Crystal & Symmetry & System & measured & Method & Result \\
\hline
Zr2N2O & I4/mmm & - & - & DSH & calculated smallest direct gap 3.710 eV \\
tetragonal indium monotelluride & No. 140 & +2.4% uniaxial strain along [001], other dimensions held & unstrained InTe (I4/mcm): band gap 0.22 eV (polycrystal, optical absorption) & HSE06 & calculated smallest direct gap 0.506 eV; median energy of optical excitations 3.419 eV \\